[r2SCAN+rVV10] NdSmN₂ in R3̄m: cell volume per atom = 16.6 Å3/atom
[r²SCAN] Rb₂CuO₂ in I4/mmm: cell volume per atom = 22.6 Å3/atom
[GGA-PBE] Li₃Mg₂Ga in P6₃/mmc: cell volume per atom = 18.3 Å3/atom
[r²SCAN] NaLiAu2Ge2 in Imm2: cell volume per atom = 19.0 Å3/atom
[LAK] LiAlSi in Pnma: cell volume per atom = 17.1 Å3/atom; vs measured: LiAlSi (F-43m): volume 17.38 Å³/atom (diffraction)
[GGA-PBE] UCu₅ in F4̄3m: cell volume per atom = 14.6 Å3/atom
[r2SCAN+D4] NbIBr₃ in Immm: cell volume per atom = 31.9 Å3/atom
[r2SCAN+U+rVV10] vanadyl molybdate in P4/n: cell volume per atom = 12.6 Å3/atom; vs measured: volume 13.30 Å³/atom (diffraction)
[r2SCAN+U] Co3TaO6 in P1: cell volume per atom = 10.6 Å3/atom
[GGA-PBE] UIr₂Ge₂ in P4/nmm: cell volume per atom = 18.0 Å3/atom
[GGA-PBE] La₂Fe₂I in P6₃/mmc: cell volume per atom = 26.1 Å3/atom; vs measured: volume 26.19 Å³/atom (293 K, diffraction)
[r2SCAN+rVV10] cobalt manganite in Imma: cell volume per atom = 10.5 Å3/atom
[r²SCAN] Li₂VBeH₆ in P1̄: cell volume per atom = 8.5 Å3/atom
[r2SCAN+rVV10] CuCl2 in C2/c: cell volume per atom = 20.3 Å3/atom; vs measured: CuCl2 (C2/m): volume 21.92 Å³/atom (diffraction)
[r²SCAN] Ca₂Os₂O₇ in Imm2: cell volume per atom = 12.3 Å3/atom; vs measured: Ca2Os2O7 (Imma): volume 12.22 Å³/atom (diffraction)
[GGA-PBEsol] CsCl-type TmAu: cell volume per atom = 21.3 Å3/atom; vs measured: volume 21.80 Å³/atom (diffraction)